## α-PbO2-type GeO2
LDA results
mean atomic volume: 9.2 A^3/atom
measured: GeO2 (P42/mnm): volume = 9.26 Å³/atom (diffraction)

## Hg3Pb3S2Se4 (P-3m1)
OFR2 results
formation energy: -0.39 eV atom⁻¹

## Al4InRhSc (P4/mmm)
MS0 results
formation energy: -0.63 eV atom⁻¹

## FrKLaAgCl6 (F-43m)
TM results
formation energy: -1.91 eV atom⁻¹

## C6H10Se6 (C2), pressure: 6 GPa
RS-DDH results
calculated energy gap: 1.73 eV

## Mo2InCsO8 (P-3m1), uniaxially strained by +2.4% along [11-20]
r2SCAN results
mean atomic volume: 20.4 A^3/atom

## omega-phase Ti, uniaxially strained by -0.5% along [0001]
PBEsol results
mean atomic volume: 16.4 A^3/atom
measured: unstrained Ti (P63/mmc): volume = 17.64 Å³/atom (diffraction)

## Al4Cu2Ir (Cmmm)
HSE06 results
incompressibility: 143 GPa

## TiSb (P2_13)
PET-OMat-S (machine-learned potential) results
polycrystalline longitudinal elastic wave velocity v_l: 5.022 km/s
v_t (polycrystal): 2.752 km/s
elastic-constant Debye temperature T_D: 337.4 K

## SnCdZn6Ca8 (Cmmm)
PET-OMat-S (machine-learned potential) results
remark: without LO-TO splitting
maximum zone-center phonon frequency (no LO-TO splitting): 186 cm-1

## Ni3Fe5Mn2 (P2/m)
r2SCAN results
magnetic moment: 2.14 μ_B/atom

## Hf4SnS9Se (P3m1), at 4 GPa
LDA results
calculated direct band gap: 1.197 eV

## NiAs-type BaO (P63/mmc)
r²SCAN+D4 results
calculated direct band gap: 2.920 eV
measured: BaO (NaCl type, Fm-3m): smallest direct gap = 3.98 eV (single crystal, 2 K, direct gap at X point)

## CrTiHf2N4 (Pmm2), +1.6% (100) biaxial strain, out-of-plane dimension fixed
LDA results
magnetic moment: 0.24 μ_B/atom

## SnNi2Y2 (Immm)
LDA results
density of states within about 0.2 eV of the Fermi energy: 0.736 states/eV per atom

## CuUSb2 (P4/nmm)
r2SCAN results
mean atomic volume: 23.1 A^3/atom

## Cd6TeS5 (P31m)
PET-OMat-S+D3(BJ) (machine-learned potential) results
mean atomic volume: 26.6 A^3/atom

## In6C3N2 (R-3m)
mTASK results
density of states within about 0.4 eV of the Fermi energy: 0.077 states/eV per atom

## C2H14F4O5TeZr (P-1)
rVV10 results
ρ: 2.543 g cm⁻³
nearest-neighbor distance averaged over all atoms: 1.232 angstrom
a-axis length: 7.300 angstrom
b lattice parameter: 8.493 angstrom
unit-cell parameter c: 9.564 angstrom
first-shell ⟨d⟩ at the Te site: 1.925 angstrom

## BaMnOsO6 (P312), -3% biaxial strain in the (0001) plane
r2SCAN results
largest single-site spin moment (m_max): 2.808 Bohr magnetons
total energy per atom referenced to zero strain: 20.77 meV atom⁻¹
half-trace of the in-plane stress tensor (compression negative): -7.689 GPa

## Al4Ga4P5As3 (Pmm2), pressure: 2 GPa
r2SCAN results
strong-absorption onset (α = 10 μm⁻¹): 3.084 eV
reflectivity R(λ = 589 nm): 29.03 %
real refractive index (589 nm): 3.335
optical extinction coefficient at a wavelength of 589 nm: 0.050
real refractive index (193 nm): 1.706
optical extinction coefficient at a wavelength of 193 nm: 2.931

## Al5PAs4 (R-3m)
MS-PBEl results
remark: doubtful: it includes the strain energy of another functional's geometry
formation energy: -0.25 eV atom⁻¹

## PtMnO3 (R-3)
PBEsol results
CBM effective mass: 2.25 m₀

## C8H7ClO2Ru (P-1)
rVV10 results
remark: doubtful
CBM effective mass: 2.86 m₀